First-principles data

We ran PBEsol+DMFT on α-V2O5 in Pmmn (-3% biaxial strain in the (100) plane) and found that its highest long-lived on-site d-electron moment in the paramagnetic (PM) phase is 0.000 Bohr magnetons and its largest equal-time local magnetic moment of any d shell is 1.460 Bohr magnetons. We ran DFT-r2SCAN on the Sc-Co-Ni-Pd compound Sc6Co4NiPd in I4/mmm and found that its near-Fermi-level density of states (DOS, window half-width ≈ 0.4 eV) is 0.397 states/eV per atom, its spin polarization P close to the Fermi level is 33.01 %, its max. Γ phonon freq. (computed cell) is 283.7 cm^-1, its maximum site-projected spin moment is 1.223 Bohr magnetons and its mixing energy relative to Sc3Co2Pd and Sc3Co2Ni in the P4/mmm structure is 6.160 meV/atom. We ran GW (G0W0@HSE06) on TlInTe2 (thallium indium ditelluride) in I-4m2 and found that its theoretical minimum direct energy gap is 1.583 eV. We ran LMBJ on ScGaCO in R-3m and found that its electron effective mass m* is 0.71 m₀. We ran DFT (LDA) on barium lanthanum oxide (Ba3La4O9) in R32 (remark: doubtful: it includes the strain energy of another functional's geometry) and found that its heat of formation is -3.4 eV per atom. When calcium manganese fluoride (CaMnF6) in R-3 (+1.5% (0001) biaxial strain) is calculated with DFT-PBEsol, the lowest zone-center optical phonon frequency (negative if imaginary) is 68.05 cm^-1. We ran DFT-PBEsol on wolframite-type indium vanadate (remark: without LO-TO splitting) and found that its ω_max(Γ) is 805 cm^-1. As measured, InVO4 (Cmcm) has a highest zone-centre phonon of 918 cm⁻¹ (Raman). We ran mBEEF on low quartz (silica) (at a pressure of 8 GPa) and found that its mean atomic volume is 11 A^3/atom. Experimentally, SiO2 (P3121) at ambient pressure has a volume of 12.56 Å³/atom (diffraction). We ran DFT-r2SCAN on the Ca-Au-Ga compound Ca2Au3Ga in Cm and found that its electrical resistivity at 300 K is 31 μΩ cm. When Ga4PAsSb2 in Pmm2 (-0.75% strain applied along the [010] axis) is calculated with DFT-HSE06, the theoretical minimum direct energy gap is 0.694 eV, the strain-induced change in total energy is 0.492 meV/atom and the uniaxial stress σ (positive in tension) is -0.837 GPa. We ran DD-r2SCANH on MgYNO in Pmc21 and found that its theoretical minimum direct energy gap is 3.391 eV. When calcium yttrium tin oxide (CaY2SnO6) in R3 (+3% (10-10) biaxial strain) is calculated with r2SCAN+rVV10, the strain-induced change in total energy is 16.02 meV/atom and the mean in-plane stress (negative in compression) is 6.134 GPa. When potassium yttrium telluride (KYTe2) in P-3m1 is calculated with DFT-PBEsol, the electron effective mass m* is 0.52 m₀. We ran DFT-r2SCAN on the La-Ca-Au-Ag compound LaCaAuAg in F-43m (fixed SrCaAuAg cell) and found that its mean nearest-neighbor separation is 3.247 Å and its La-site bond length averaged over the 8 nearest neighbours is 3.247 Å. We ran DFT-r2SCAN on InAl5As3P3 in P3m1 and found that its heat of formation is -0.6 eV per atom. We ran DFT-r2SCAN on calcium hafnium fluoride (CaHfF6) in Fm-3m and found that its heat of formation is -4.1 eV per atom. We ran PET-OMat-S+D3(BJ) (machine-learned potential) on WRe2S2Se4 in Cm and found that its mean atomic volume is 19 A^3/atom. We ran DFT-HSE06 on the Zr-Ni-Cu compound ZrNiCu in I4mm (fixed TiNiCu cell) and found that its theoretical electronic band gap is 0.0 eV. We ran rev-vdW-DF2 on Pb4PtS4Se in R-3m and found that its mean atomic volume is 25 A^3/atom. We ran r2SCAN0+SOC on titanium ruthenium phosphide (Ti2Ru3P2) in R3m and found that its theoretical minimum direct energy gap is 2.271 eV. We ran r2SCAN+D3(BJ)-ATM on zirconium platinum selenide (ZrPt2Se6) in P-3m1 and found that its heat of formation is -0.8 eV per atom. When sodium cesium niobium oxide (Na2CsNbO4) in I-42m (-2% (001) biaxial strain) is calculated with vdW-DF3-opt2, the strain-induced change in total energy is 4.275 meV/atom and the mean in-plane stress (negative in compression) is -1.867 GPa. When SnSi6C in Pm is calculated with DFT-PBEsol (remark: doubtful), the lowest zone-center optical phonon frequency (negative if imaginary) is 47.30 cm^-1. We ran DFT (LDA) on HfZrO4 (HZO) in P-4m2 (superlattice with a 1 + 1 repeat) and found that its mean atomic volume is 11 A^3/atom. When Ti4AlC2Se in P-6m2 is calculated with SevenNet-l3i5 (machine-learned potential), the mean atomic volume is 14 A^3/atom. When Cs2TiBr5I in I4mm (+0.5% (110) biaxial strain) is calculated with DFT-HSE06, the mean atomic volume is 38 A^3/atom. We ran DFT-HSE06 on Ni4Se3O in I-42m and found that its heat of formation is -0.5 eV per atom. When Hf5S3Se5Te2 in P3m1 (+4.5% biaxial (0001) strain at constant perpendicular cell length) is calculated with HSE06+D3(BJ), the theoretical electronic band gap is 0.6 eV. We ran BEEF-vdW on tantalum molybdenum vanadium carbide (Ta2Mo3VC3) in P3m1 and found that its near-Fermi-level density of states (DOS, window half-width ≈ 0.2 eV) is 0.480 states/eV per atom. We ran optB88-vdW on SrSe (strontium selenide) in Fm-3m (fixed BaSe cell) and found that its theoretical electronic band gap is 2.4 eV. Measurements on unstrained SrSe (NaCl type, Fm-3m) find a band gap of 3.81 eV (single crystal, 2 K, indirect, X conduction band to Γ valence band). We ran DFT-PBEsol on NaC2N2Br in C2/m and found that its Debye temperature from elastic constants is 228.2 K. When cesium rubidium sodium arsenide (Cs3RbNa2As2) in P3m1 (fixed Cs3RbNa2P2 cell) is calculated with DFT (LDA), the theoretical electronic band gap is 0.2 eV.